Calculated properties

DFT-r2SCAN run on RhGa3 (P42/mnm) finished: a-axis lattice constant = 6.482 angstrom, c lattice constant = 6.580 angstrom; vs experiment: a = 6.481, c = 6.527 Å (powder XRD)
ωB97M-V//ωB97X-D3(BJ) run on electron-impact ion-pair formation from gas-phase Ru(OH) giving Ru⁺ + OH⁻ (remark: not checked against measurements; an atom's spin-orbit lowering may be too small) finished: thermodynamic threshold (T = 0 K) = 8.63 eV
r2SCAN+rVV10 run on H/Si(111), coverage 5.2 H nm⁻², adsorbed on the clean 2×2 adatom/rest-atom reconstruction, surface unit cell of 1.53 nm² (remark: a rebuilt layer, which a real surface needn't reach) finished: avg. Bader partial charge prior to modification, surface Si binding 1 added H = 0.02 e, average Bader charge on surface Si atoms with 1 added H, after surface modification = 0.70 e, starting mean length of the surviving Si–Si back bonds at surface Si to which 1 added H will be bonded = 2.389 angstrom, post-modification average Si–Si back-bond distance (unbroken bonds) at surface Si sites with 1 added H = 2.367 angstrom
r2SCAN+rVV10 run on initially bare a-Al2O3 with 9.9 HCl adsorbed per nm², surface unit cell of 1.11 nm² (remark: a rebuilt layer, which a real surface needn't reach; one patch of a glass that a learned potential made) finished: avg. Bader partial charge prior to modification, surface O binding 1 added H = -1.71 e, average Bader charge on surface O atoms with 1 added H, after surface modification = -1.51 e, ⟨d(O–Al)⟩ of the intact back bonds before modification for surface O bonded to 1 of the added H atoms = 1.788 angstrom, mean bond distance from surface O carrying 1 added H to its back-bonded Al neighbours, intact bonds, after modification = 1.820 angstrom
r2SCAN on PBEsol geometries run on amorphous Rh65O35, melt-quenched (remark: a learned potential made the glass) finished: total DOS per atom at the Fermi energy = 0.93 states/(eV atom)
harmonic transition-state theory on optB88-vdW//rev-vdW-DF2 run on dissociation of adsorbed SiBr into adsorbed Br and Si on Mo(321) (remark: the same calculation in rev-vdW-DF2 missed its lab check on barriers; the saddle is mainly another motion than the bond's breaking) finished: log10 of the forward rate constant in s⁻¹ at 200 °C = 10.2, log10 of the forward rate constant in s⁻¹ at 300 °C = 10.6, log10 of the forward rate constant in s⁻¹ at 400 °C = 10.8, 300 °C reverse rate constant per site at unit coverages, log10(k/s⁻¹) = -7.9
DFT-r2SCAN run on β-silicon nitride, O interstitial defect, charge 0, Cs symmetry, atom: the defect's O, with 1 N and 1 Si as neighbours finished: bond angle θ(N-O-Si) = 68 degrees
DFT-HSE06 run on La2MgNi2 (P4/mbm), r2SCAN structure finished: Fermi velocity averaged over the Fermi surface = 4.73 ×10⁵ m/s
r2SCAN+rVV10 run on tetragonal (P42/nmc) ZrO2 with Mg on 3.12% of the cation sites and W on 3.12% of the cation sites, stress-free, one quasi-random Zr30MgWO64 cell finished: ECN of O = 3.2, mean bond length around O = 2.127 angstrom
r2SCAN+rVV10 in VASP run on InMe3 adsorbed on chlorinated rutile TiO2(110), with 2.6 terminal Cl and 2.6 bridging Cl per nm², molecular adsorption, coverage 0.87 nm⁻² (remark: not checked against measurements; partly dissociated, with a bond stretched by over 18%; depends on the slab's thickness; at best metastable, as a reacted form is lower in r2SCAN+rVV10) finished: adsorption energy E_ads (negative = exothermic) = -1.36 eV
LAK on r2SCAN geometries run on amorphous 2:1:3 indium-gallium-zinc oxide, In atom (bonded to 6 O; 3.30 Å from the defect) at an O vacancy holding two H (charge 0; as two H on metals; the missing O was bonded to 1 In and 2 Zn; nearest metals Zn at 2.2 Å, In at 2.2 Å, Zn at 2.4 Å, In at 2.9 Å and Zn at 3.2 Å) (remark: such values missed their lab check, which had only other elements; a learned potential made the glass) finished: indium-115 quadrupolar coupling C_Q = -146 MHz
r2SCAN+rVV10 run on bare Cu(111), inhibitor layer of chlorotrimethylsilane (bound by SiMe3Cl → SiC3H9* + Cl*), 1.48 nm² cell, 0.7 molecules per nm² (remark: this layer may not form) finished: mean surface-adsorbate Si-Cu bond length = 2.59 angstrom, mean qB of the largest adsorbed fragment of each molecule = 0.06 e, μ_cell(inhibited) − μ_cell(uninhibited), positive for the positive end outward = 0.28 e Å
r2SCAN+rVV10 run on amorphous HfO2 surface with an OH density of 6.7 nm⁻², reaction C6H13S* + H* → HexSH at a full inhibitor layer of hexanethiol (bound by HexSH + OH* → C6H13S* + H2O; 4.2 per nm²), 1.19 nm² surface unit cell (remark: one patch of a glass that a learned potential made) finished: dTS(H–S) of the bond formed in the reaction = 1.48 angstrom, dTS(O–H) of the bond cleaved in the reaction = 1.45 angstrom, dTS(S–Hf) of the bond cleaved in the reaction = 2.79 angstrom, lower bound for the imaginary normal-mode frequency of the first-order saddle point = 412 1/cm, ZPE correction to the barrier = -0.13 eV
DFT-HSE06 run on anosovite-type tantalum(V) nitride, Ti at the Ta position, Wyckoff 4c, CN = 6 (N), d_avg = 2.08 Å (remark: less sure for a partly filled d or f shell; this method missed its lab check) finished: (-1/+3) defect level above the top of the valence band = 0.99 eV, (-1/+3) defect level below the bottom of the conduction band = 1.28 eV
DFT-r2SCAN run on InGaZnO4 (amorphous, low density, 5.24 g/cm³), O atom (bonded to 1 Ga and 3 Zn; 3.49 Å from the defect) at interstitial H (charge +1; as a hydroxyl; nearest metals Ga at 2.3 Å, Zn at 2.6 Å, In at 2.6 Å, Zn at 3.1 Å and Zn at 3.4 Å) (remark: such values missed their lab check; a learned potential made the glass) finished: ¹⁷O quadrupolar coupling constant C_Q = 2.68 MHz, quadrupolar asymmetry = 0.72
transition-state theory on r2SCAN+rVV10 run on bare W(110), tetrakis(ethylmethylamido)hafnium adsorbed on a full inhibitor layer of ethanol (bound by EtOH → C2H5O* + ½ H2; 6.7 per nm²), less one molecule per cell,, 1.48 nm² cell, gas at 10 Pa (remark: not checked against measurements; the reference layer relaxed to a lower form; with estimated vibrations) finished: log10 of the equilibrium fractional coverage by the intact molecule at 250 °C, ignoring reactions = -9.4